First-principles data

Co6Pd (space group P-3m1); MEAM (force field); Voigt–Reuss–Hill shear modulus: 90.20 GPa; Young's modulus (Voigt–Reuss–Hill average): 236.9 GPa; single-crystal elastic constant C11: 333.2 GPa; single-crystal elastic constant C12: 153.0 GPa; single-crystal elastic constant C13: 142.1 GPa; single-crystal elastic constant C33: 366.4 GPa
Mn3HgSeSTe2 (space group P3m1); MACE-MPA-0 (machine-learned potential); Voigt–Reuss–Hill shear modulus: 13.26 GPa; Young's modulus (Voigt–Reuss–Hill average): 35.65 GPa; single-crystal elastic constant C11: 58.76 GPa; single-crystal elastic constant C12: 31.82 GPa; single-crystal elastic constant C13: 25.07 GPa; single-crystal elastic constant C33: 60.77 GPa
trigonal Sc4Ga3AlN8 (space group P3m1, No. 156); PET-OMat-S (machine-learned potential); Voigt–Reuss–Hill shear modulus: 63.85 GPa; Young's modulus (Voigt–Reuss–Hill average): 167.6 GPa; single-crystal elastic constant C11: 242.1 GPa; single-crystal elastic constant C12: 99.87 GPa; single-crystal elastic constant C13: 107.9 GPa; single-crystal elastic constant C33: 227.7 GPa
CdI2-type MgBr2; DFT-LDA; Voigt–Reuss–Hill shear modulus: 14.13 GPa; Young's modulus (Voigt–Reuss–Hill average): 35.63 GPa; single-crystal elastic constant C11: 65.11 GPa; single-crystal elastic constant C12: 18.13 GPa; single-crystal elastic constant C13: 10.91 GPa
zincblende GaP; GFN1-xTB (tight binding); Voigt–Reuss–Hill shear modulus: 39.55 GPa; Young's modulus (Voigt–Reuss–Hill average): 99.54 GPa; single-crystal elastic constant C11: 105.5 GPa; single-crystal elastic constant C12: 50.17 GPa; single-crystal elastic constant C44: 50.25 GPa; ν_VRH: 0.258 [experiment: shear modulus = 56.5 GPa, Young's modulus = 142.9 GPa (zincblende, isotropic polycrystal average), C11 = 142 GPa (cubic, single crystal, 298 K), C12 = 62.1 GPa (298 K), C44 = 70.33 GPa (single crystal, 300 K), Poisson's ratio = 0.244 (isotropic average of measured elastic constants)]
α-Sn (space group Fd-3m); GGA-PBE; Voigt–Reuss–Hill shear modulus: 19.89 GPa; Young's modulus (Voigt–Reuss–Hill average): 50.42 GPa; single-crystal elastic constant C11: 55.01 GPa; single-crystal elastic constant C12: 26.66 GPa; single-crystal elastic constant C44: 24.96 GPa; ν_VRH: 0.267 [experiment: C11 = 69 GPa (semiconducting form), C12 = 29.3 GPa (semiconducting form), C44 = 36.2 GPa (gray tin); Sn (I41/amd): Young's modulus = 49.9 GPa (cast); Sn (body-centred tetragonal, I41/amd): shear modulus = 19 GPa; Sn (tetragonal, I41/amd): Poisson's ratio = 0.33 (298 K)]
monoclinic In2GeSiO7 (space group Cm, No. 8); GGA-PBE; Voigt–Reuss–Hill shear modulus: 50.64 GPa; Young's modulus (Voigt–Reuss–Hill average): 134.5 GPa; ν_VRH: 0.328; polycrystalline P-wave velocity: 6.181 km/s; transverse wave speed cT in a polycrystalline solid: 3.130 km/s
rhombohedral ordered GaP0.5As0.5 (space group R3m, No. 160), fixed In2PAs cell; GGA-PBEsol (remark: doubtful); Voigt–Reuss–Hill shear modulus: 31.83 GPa; Young's modulus (Voigt–Reuss–Hill average): 62.90 GPa; single-crystal elastic constant C11: 63.94 GPa; single-crystal elastic constant C12: 0.34 GPa; single-crystal elastic constant C13: -3.17 GPa; single-crystal elastic constant C33: 68.43 GPa
rhombohedral Zn2HfSnO6 (space group R3, No. 146); SevenNet-0 (machine-learned potential); Voigt–Reuss–Hill shear modulus: 68.65 GPa; Young's modulus (Voigt–Reuss–Hill average): 181.9 GPa; single-crystal elastic constant C11: 285.9 GPa; single-crystal elastic constant C12: 144.6 GPa; single-crystal elastic constant C13: 119.1 GPa; single-crystal elastic constant C33: 232.1 GPa
B2 ScPt (space group Pm-3m); r2SCAN meta-GGA; Voigt–Reuss–Hill shear modulus: 47.00 GPa; Young's modulus (Voigt–Reuss–Hill average): 127.6 GPa; single-crystal elastic constant C11: 198.7 GPa; single-crystal elastic constant C12: 124.8 GPa; single-crystal elastic constant C44: 55.21 GPa; ν_VRH: 0.358
tetragonal HfFeCoNi (space group P4mm, No. 99); MACE-MPA-0 (machine-learned potential); Voigt–Reuss–Hill shear modulus: 44.60 GPa; Young's modulus (Voigt–Reuss–Hill average): 121.7 GPa; ν_VRH: 0.365
rutile HfO2; GGA-PBEsol; Voigt–Reuss–Hill shear modulus: 106.6 GPa; Young's modulus (Voigt–Reuss–Hill average): 276.9 GPa; relative energy vs. the Pca21 polymorph: 35.02 meV atom⁻¹ [experiment: HfO2 (P21/c): shear modulus = 109.2 GPa (powder, sonic resonance at room temperature); HfO2 (monoclinic, P21/c): Young's modulus = 246 GPa (ceramic, 298 K)]
orthorhombic ordered Cd0.5Zn0.5O (space group Pmc2_1, No. 26); WC; Voigt–Reuss–Hill shear modulus: 19.71 GPa; Young's modulus (Voigt–Reuss–Hill average): 56.41 GPa; ν_VRH: 0.431; polycrystalline P-wave velocity: 5.042 km/s; transverse wave speed cT in a polycrystalline solid: 1.759 km/s; Debye characteristic temperature from elastic data: 249.0 K
wurtzite InSb (space group P63mc); WC (remark: doubtful); Voigt–Reuss–Hill shear modulus: 18.06 GPa; Young's modulus (Voigt–Reuss–Hill average): 47.56 GPa; single-crystal elastic constant C11: 68.48 GPa; single-crystal elastic constant C12: 35.90 GPa; single-crystal elastic constant C13: 24.03 GPa; single-crystal elastic constant C33: 83.46 GPa [experiment: InSb (F-43m): shear modulus = 22.1 GPa (isotropic average of measured elastic constants); InSb (zincblende, F-43m): Young's modulus = 61.9 GPa (isotropic polycrystal average)]
tetragonal CoF2 (space group P4_2/mnm, No. 136); SevenNet-l3i5 (machine-learned potential); Voigt–Reuss–Hill shear modulus: 25.61 GPa; Young's modulus (Voigt–Reuss–Hill average): 70.41 GPa; ν_VRH: 0.375; polycrystalline P-wave velocity: 5.381 km/s; transverse wave speed cT in a polycrystalline solid: 2.408 km/s; Debye characteristic temperature from elastic data: 351.8 K [experiment: shear modulus = 39.22 GPa (rutile, 298 K, Hill average from single-crystal elastic constants, resonance), Poisson's ratio = 0.347 (rutile, 298 K, Hill average from single-crystal elastic constants, ultrasonic pulse), longitudinal speed of sound = 5.916 km/s (rutile, 298 K, isotropic Hill average from single-crystal elastic constants, ultrasonic pulse), transverse speed of sound = 2.92 km/s (rutile, polycrystal), Debye temperature = 428 K (from elastic constants)]
β-MoSi2; GGA-PBEsol; Voigt–Reuss–Hill shear modulus: 158.8 GPa; Young's modulus (Voigt–Reuss–Hill average): 384.5 GPa; single-crystal elastic constant C11: 435.7 GPa; single-crystal elastic constant C12: 80.91 GPa; single-crystal elastic constant C13: 130.1 GPa; single-crystal elastic constant C33: 443.1 GPa [experiment: MoSi2 (I4/mmm): Young's modulus = 407 GPa (ceramic, sintered); MoSi2 (tetragonal, I4/mmm): shear modulus = 162.9 GPa (298 K, sample density 5.966 g/cm3, about 95% dense)]
trigonal ZrSe2 (space group P-3m1, No. 164); PBE+D3(BJ); Voigt–Reuss–Hill shear modulus: 26.33 GPa; Young's modulus (Voigt–Reuss–Hill average): 63.38 GPa; single-crystal elastic constant C11: 109.0 GPa; single-crystal elastic constant C12: 21.47 GPa; single-crystal elastic constant C13: 9.52 GPa; single-crystal elastic constant C33: 48.98 GPa
CoPd2Si6 (space group I4/mmm); PET-OMat-S (machine-learned potential); Voigt–Reuss–Hill shear modulus: 29.93 GPa; Young's modulus (Voigt–Reuss–Hill average): 83.32 GPa; single-crystal elastic constant C11: 187.8 GPa; single-crystal elastic constant C12: 78.91 GPa; single-crystal elastic constant C13: 115.1 GPa; single-crystal elastic constant C33: 166.2 GPa
monoclinic HfTa3C4 (space group C2/m, No. 12); PET-OMat-S (machine-learned potential); Voigt–Reuss–Hill shear modulus: 187.0 GPa; Young's modulus (Voigt–Reuss–Hill average): 462.0 GPa; ν_VRH: 0.235; polycrystalline P-wave velocity: 6.238 km/s; transverse wave speed cT in a polycrystalline solid: 3.670 km/s; Debye characteristic temperature from elastic data: 536.5 K
cubic FeNiS2 (space group Fd-3m, No. 227); PET-OMat-S (machine-learned potential); Voigt–Reuss–Hill shear modulus: 29.51 GPa; Young's modulus (Voigt–Reuss–Hill average): 81.36 GPa; single-crystal elastic constant C11: 203.1 GPa; single-crystal elastic constant C12: 65.92 GPa; single-crystal elastic constant C44: 15.41 GPa